Simulation summary

formula  symmetry  case  theory  calculated band gap [eV]  experimental value
trirutile MgSb₂O₆  -  -  HSE06  3.14  band gap 4.05 eV (powder, UV-vis diffuse reflectance)
indium silver sulfide (InAgS)  Pmmm, #47  under 15 GPa  PBE+D4  0.00  -
rubidium silver gold sulfide (RbAgAu₆S₄)  Cm, #8  -  HSE06@PBE  1.67  -
Al₆AsSb₅  Cm, #8  -  PBE0  2.20  -
Mo4S6SeTe  Pm  -  PBE+D3(BJ)  0.52  -
V₄Zn₅ intermetallic  I4/mmm, #139  -  LDA  0.00  -
Li2SnMoO6  R3  -  PBE  2.20  -
GeTi₃O₈  R3m, #160  under biaxial strain of +1.2% in the (0001) plane  PBEsol  3.52  -